Simulation summary

* Ga$_{3}$P$_{2}$As (space group Imm2): PBE theoretical widest gap near the Fermi level 1.474 eV, theoretical gap between filled and empty levels 1.474 eV
* WSeS (space group P-3m1), neutral Se vacancy (site 2 of 2), 36-atom cell: PBE+D3(BJ) theoretical widest gap near the Fermi level 0.838 eV, theoretical gap between filled and empty levels 0.838 eV; vs observed: WSeS (P3m1): optical gap 1.9 eV (film, 1 layer, 0 K, photoluminescence)
* Ga$_{3}$PAs$_{2}$ (space group P3m1), N$_{P}$ (site 1 of 2), 1 in every 6 substituted: HSE06 theoretical widest gap near the Fermi level 0.584 eV, theoretical gap between filled and empty levels 0.584 eV
* KLaTe$_{2}$ (space group R$\bar{3}$m): HSE06 theoretical widest gap near the Fermi level 2.500 eV, theoretical gap between filled and empty levels 2.500 eV
* InGa$_{2}$N$_{3}$ (space group Cmc2$_{1}$), Mg$_{In}$, 1 in every 4 substituted: PBEsol theoretical widest gap near the Fermi level 1.136 eV, theoretical gap between filled and empty levels 0.000 eV
* Li$_{6}$SbBi (space group R$\bar{3}$m), Bi$_{Sb}^{0}$, -0.5% equibiaxial strain in (0001) ∥ cubic {111}, supercell size: 32 atoms: B3LYP theoretical widest gap near the Fermi level 1.499 eV, theoretical gap between filled and empty levels 1.499 eV
* NaCrSe2 (space group R-3m): PW91 theoretical widest gap near the Fermi level 0.864 eV, theoretical gap between filled and empty levels 0.864 eV
* ordered GaP$_{0.4}$As$_{0.6}$ (space group Cm): PBEsol theoretical widest gap near the Fermi level 0.887 eV, theoretical gap between filled and empty levels 0.887 eV; vs observed: GaP0.4As0.6 (alloy, F-43m): band gap 1.91 eV (300 K)
* CsLaZnTe$_{3}$ (space group Cmcm): PBE theoretical widest gap near the Fermi level 1.580 eV, theoretical gap between filled and empty levels 1.580 eV; vs observed: band gap 2.12 eV (orthorhombic, approximate)
* GaAl3As4 (space group Amm2), neutral F interstitial, 32-atom cell: r²SCAN+D3(BJ) theoretical widest gap near the Fermi level 1.587 eV, theoretical gap between filled and empty levels 0.000 eV; vs observed: undoped Ga0.25Al0.75As (alloy, F-43m): band gap 2.0 eV (300 K, indirect, Schottky barrier photoresponse)
* WMoS2Se2 (space group Cm), neutral Mo-on-W antisite (next to 2 S and 4 Se), 24-atom cell: LDA theoretical widest gap near the Fermi level 0.687 eV, theoretical gap between filled and empty levels 0.687 eV; vs observed: WMoS2Se2 (alloy, P63/mmc): optical gap 1.74 eV (nanostructure, UV-Vis absorbance)
* Be5CdO6 (space group Cm): HSE06+D3(BJ)-ATM theoretical widest gap near the Fermi level 4.183 eV, theoretical gap between filled and empty levels 4.183 eV
* YAlO$_{3}$ (space group R3): HSE06@PBE theoretical widest gap near the Fermi level 5.872 eV, theoretical gap between filled and empty levels 5.872 eV
* Al$_{3}$BAs$_{4}$ (space group R3m): PBE theoretical widest gap near the Fermi level 0.418 eV, theoretical gap between filled and empty levels 0.418 eV
* MgZnO2 (space group R-3m), neutral Zn vacancy, 28-atom cell: PBEsol+D3(BJ) theoretical widest gap near the Fermi level 3.100 eV, theoretical gap between filled and empty levels 0.000 eV; vs observed: MgZnO2 (alloy, P63mc): band gap 4.5 eV (film)
* Al$_{7}$P$_{2}$As$_{2}$Sb$_{3}$ (space group Cm): HSE06 theoretical widest gap near the Fermi level 0.951 eV, theoretical gap between filled and empty levels 0.951 eV
* ZrTiO4 (space group I-4m2), neutral Ti-on-Zr antisite, 30-atom cell: PBE theoretical widest gap near the Fermi level 2.311 eV, theoretical gap between filled and empty levels 2.311 eV; vs observed: undoped ZrTiO4 (alloy, Pbcn): band gap 3.65 eV (diffuse reflectance at room temperature)
* spherocobaltite (CoCO$_{3}$): HSE06 (remark: doubtful) theoretical widest gap near the Fermi level 4.441 eV
* In4Se3S (space group P3m1), neutral Se vacancy (site 1 of 3), 32-atom cell: HSE06@PBE theoretical widest gap near the Fermi level 0.826 eV, theoretical gap between filled and empty levels 0.826 eV
* Sn$_{4}$Ge$_{3}$Si$_{5}$ (space group Cm): PBE0 theoretical widest gap near the Fermi level 1.342 eV
* ordered WS$_{0.25}$Se$_{1.75}$ (space group P3m1), V$_{Se}^{0}$ (site 2 of 7), 36-atom supercell: PBE+D3(BJ) theoretical widest gap near the Fermi level 0.811 eV, theoretical gap between filled and empty levels 0.811 eV
* ordered Sn$_{0.5}$Ge$_{1.5}$SiN$_{4}$ (space group Pm), V$_{Ge}^{0}$ (site 3 of 3), 28-atom supercell: HSE06 theoretical widest gap near the Fermi level 0.704 eV, theoretical gap between filled and empty levels 0.419 eV, net spin moment of the cell 4 μB, largest spin moment on one atom 0.629 μB
* Si$_{6}$C$_{5}$Ge (space group P31m), V$_{C}^{0}$ (site 1 of 2), 36-atom supercell: r2SCAN theoretical widest gap near the Fermi level 0.495 eV, theoretical gap between filled and empty levels 0.000 eV
* CdZn$_{2}$O$_{3}$ (space group R3), N$_{O}$ (site 2 of 4), with 4.17% nitrogen: r2SCAN theoretical widest gap near the Fermi level 0.466 eV, theoretical gap between filled and empty levels 0.000 eV